[MS1] Zn2BeMgSe4 [P3m1, no. 156]: conduction-band effective mass = 0.17 m0
[r²SCAN+SOC] AlWNb [I4mm, no. 107], keeping the VWAl lattice: electronic DOS in a window of about ±0.2 eV centered on the Fermi energy = 0.459 states/eV per atom, average electron speed at the Fermi level = 4.181 10⁵ m/s
[LAK] anti-ReO3 copper nitride, under biaxial strain of +0.75% in the (001) plane: V/N = 14.6 Å3/atom [measured: unstrained Cu3N (Pm-3m): volume 13.87 Å³/atom (diffraction)]
[PBEsol] Ag2CuSr3As3 [R32, no. 155]: lowest zone-centre optic mode frequency (negative when imaginary) = 69.36 cm-1
[r2SCAN] Si2O3 (silicon sesquioxide) [P2_1/c, no. 14]: crystal density = 2.924 g cm⁻³, mean NN distance = 1.695 angstrom, b-axis lattice constant = 4.499 angstrom, c-axis lattice parameter = 6.496 angstrom, β (conventional cell) = 109.0 degrees, mean Si-site bond distance (CN = 6) = 2.191 angstrom
[SevenNet-l3i5 (machine-learned potential)] Y4C3 [I-43d, no. 220]: longitudinal wave velocity of the polycrystalline aggregate = 5.205 km s⁻¹, polycrystalline shear wave velocity = 2.541 km s⁻¹, Debye characteristic temperature from elastic data = 329.3 K
[LDA] Al2Ga3P2Sb3 [R3m, no. 160] (remark: doubtful: the gap is so narrow that the bands may be crossed or inverted): theoretical electronic band gap = 0.12 eV
[HSE06] NiTaO4 [F222], on the lattice of FeTaO4 (remark: doubtful): theoretical electronic band gap = 1.01 eV